HSE06 gives RbHS (space group Cmcm) (on the lattice of KHS) a calculated energy gap of 4.45 eV.

HSE06 predicts that V$_{2}$AuCu (space group P4mm) has a calculated energy gap of 0.00 eV.

HSE06 predicts that Cd4ZnS4Se (space group R3m) (+1.2% biaxial strain in the (0001) plane) has a calculated energy gap of 2.08 eV.

r²SCAN gives Ag5Mg (space group R32) a calculated energy gap of 0.00 eV.

HSE06 gives BeZnPb$_{2}$P$_{2}$As$_{2}$ (space group P1) a calculated energy gap of 0.50 eV.

Experimentally, CdO (Fm-3m) has a band gap of 0.84 eV (100 K, thermoreflectance). TASK predicts that wurtzite CdO (space group P63mc) has a calculated energy gap of 0.97 eV.

LDA predicts that CaH2 (space group Fm-3m) has a calculated energy gap of 0.00 eV.

HISS predicts that GaAl4P2As3 (space group I-4m2) (+0.75% uniaxial strain along [110]) has a calculated energy gap of 2.42 eV.